Simulation summary

According to r2SCAN, orthorhombic La3Al4Si4 (Immm) has a spectral extent of optical hyperbolicity of 0.00 eV and a mean ε2 over 800–2500 nm (interband only, no Drude term) of 48.

According to r2SCAN, triclinic Au3BiSb (P-1) has an Au–Sb nearest-neighbor distance of 2.82 angstrom, a closest Au–Au contact distance of 2.84 angstrom and an Au–Bi nearest-neighbor distance of 2.87 angstrom.

According to r2SCAN, orthorhombic HfAlSi (Cmcm) has an Al quadrupolar coupling constant C_Q (absolute value) of 4.66 MHz, a highest zero-field quadrupole resonance frequency of the Al nuclei of 1.38 MHz, an electric field gradient (EFG) V_zz at silicon nuclei of -1.69 ×10²¹ V/m² and a Si quadrupolar asymmetry parameter η_Q of 0.06.

According to r2SCAN, BiGa2Al(BO3)4 (C2) has a bulk modulus divided by modulus of rigidity of 2.49, a v_l of 7.51 km s⁻¹, a S-wave velocity V_S of 3.84 km s⁻¹, a Debye sound velocity v_D of 4.30 km s⁻¹, a T_D of 603 K and a theoretical minimum κ_L of 1.9 W/mK.

According to r2SCAN, Y4CuSn8 (Pmm2) has an avg. Bader charge (Y) of 1.58 e, an avg. Bader charge (Cu) of -0.51 e and an avg. Bader charge (Sn) of -0.73 e.

According to r²SCAN+rVV10, GaSnO2Cl (P21/m) has a theoretical VBM–CBM gap of 3.28 eV.

According to HSE06, triclinic Ac2AgIrO8 (P-1) has a maximum absolute site-projected moment within Ir spheres of 0.59 μB and a maximum absolute site-projected moment within O spheres of 0.21 μB.

At the r2SCAN level, rhombohedral CaAl2O(BO3)2 (R32) shows an energy separation ΔE to the next valence band of 0.00 eV.

At the r²SCAN+rVV10 level, orthorhombic Ba3Bi2O (Pbam) shows an electric field gradient (EFG) V_zz at oxygen nuclei of 1.07 ×10²¹ V/m², an O quadrupolar asymmetry parameter η_Q of 0.49, an O quadrupolar coupling constant C_Q (absolute value) of 0.662 MHz and a highest zero-field quadrupole resonance frequency of the O nuclei of 0.190 MHz.

According to r2SCAN, orthorhombic La2Ag3In (Fmmm) has a La 5d partial density of states at the Fermi level per eV per La atom of 1.15, a La 4f partial density of states at the Fermi level per eV per La atom of 0.14, an Ag 4d partial density of states at the Fermi level per eV per Ag atom of 0.054, an In 5s partial density of states at the Fermi level per eV per In atom of 0.037 and an In 5p partial density of states at the Fermi level per eV per In atom of 0.83.

According to r2SCAN, orthorhombic SrYCuS3 (Cmcm) has an energy separation ΔE to the next valence band of 0.01 eV.

According to r2SCAN, monoclinic Y8Ni2S (C2/m) has a ⟨V_Bader⟩(Y) of 25.3 Å³, a ⟨V_Bader⟩(Ni) of 33.8 Å³ and a ⟨V_Bader⟩(S) of 27.0 Å³.

According to r2SCAN, orthorhombic La2RuPd (Amm2) has a palladium 4d occupation number per atom of 9.2 and a barycentre of the filled part of the Pd 4d band referenced to the Fermi energy of -3.28 eV.

At the r2SCAN level, tetragonal Dy5Au2Sb (I4/mcm) shows a CIELAB lightness L* of 74, a CIE a* of 2, a CIE 1976 b* coordinate of 8 and a chroma (C*_ab) of 8.

At the r²SCAN+rVV10 level, rhombohedral TmHI2 (R3m) shows an energy separation ΔE to the next valence band of 0.36 eV.

According to r2SCAN, La2MnPt9 (P4/mmm) has an avg. Bader charge (La) of 1.57 e, an avg. Bader charge (Mn) of 1.13 e and an avg. Bader charge (Pt) of -0.48 e.

According to r²SCAN+rVV10, KSnP (R3m) has an energy above hull (E_hull) of 8 meV per atom, a cohesive energy E_c of 3.10 eV/atom, a ρ of 3.59 g/cm^3 and an energy of formation including the spin-orbit interaction of -0.456 eV/atom.

According to r²SCAN+rVV10, tetragonal AgMg2SnSe4 (I-42m) has a N(E_F) with SOC of 0.31 per eV per atom.

According to HSE06, orthorhombic La3BiO4Cl4 (Amm2) has a theoretical VBM–CBM gap of 5.04 eV.

At the r2SCAN level, Gd7Rh3 (P63mc) shows an avg. Bader charge (Gd) of 0.95 e and an avg. Bader charge (Rh) of -2.22 e.

At the r2SCAN level, cubic BaSrZnIn (F-43m) shows a spectral reflectance R(λ) at 450 nm of 63 %, a spectral reflectance R(λ) at 550 nm of 63 %, a spectral reflectance R(λ) at 633 nm of 59 % and a spectral reflectance R(λ) at 650 nm of 59 %.

According to r2SCAN, tetragonal CuAlSiSe4 (I-4) has a ⟨V_Bader⟩(Cu) of 15.3 Å³, a ⟨V_Bader⟩(Al) of 6.5 Å³, a ⟨V_Bader⟩(Si) of 8.8 Å³ and a ⟨V_Bader⟩(Se) of 33.0 Å³.

According to r2SCAN, Ba7Sn3O2 (Cmmm) has a Ba–O nearest-neighbor distance of 2.67 angstrom and a Ba–Sn nearest-neighbor distance of 3.67 angstrom.

At the r2SCAN level, tetragonal LaFe8Si5 (I4/mcm) shows a formation energy per atom of -0.32 eV/atom.

According to r2SCAN, orthorhombic Ra2Au (Pnnm) has an atomic volume of 53.4 Å³ per atom.

At the r2SCAN level, monoclinic lithium indium phosphate shows an effective electron mass in the b direction of 0.55 m₀, an effective electron mass at 16° to the a direction of 0.57 m₀ and an electron effective mass at 16° from the normal to the ab plane of 0.60 m₀.

According to r²SCAN shifted to the HSE06 gap, monoclinic Li2PbCeSe4 (P2/m) has a refractive index for 589 nm light polarised at an angle of 45° to the a-axis of 2.96, a refractive index n along [010] at λ = 589 nm of 3.13 and a refractive index (589 nm, 24° from c) of 3.33.

According to r²SCAN+rVV10, monoclinic RbNa2Tl3Cl6 (C2/m) has an energy above hull (E_hull) of 44 meV per atom, a cohesive energy E_c of 3.16 eV/atom, a ρ of 4.58 g/cm^3 and an energy of formation including the spin-orbit interaction of -1.615 eV/atom.

At the r2SCAN level, monoclinic CuScS2 (P2/m) shows an atomic volume of 18.1 Å³ per atom. Experiment gives CuScS2 (P3m1) a volume of 18.40 Å³/atom (diffraction).

According to r2SCAN, monoclinic nickel gallium sulfide (C2) has a density of states effective mass for electrons of 5.7 m₀, an effective density of states in the conduction band at 300 K of 3.4e+20 cm⁻³, an energy of the next same-spin conduction band above the lowest conduction band of 0.01 eV, a m_h of 0.74 m₀, a hole density-of-states effective mass of 1.2 m₀ and a VB effective density of states at 300 K of 3.3e+19 cm⁻³.

At the r²SCAN+U level, Sr4CoIr3O12 (P-1) shows a formation energy per atom of -1.96 eV/atom.

According to r2SCAN, cubic Ba3Pt4Zn4 (I-43m) has a formation energy per atom of -0.70 eV/atom.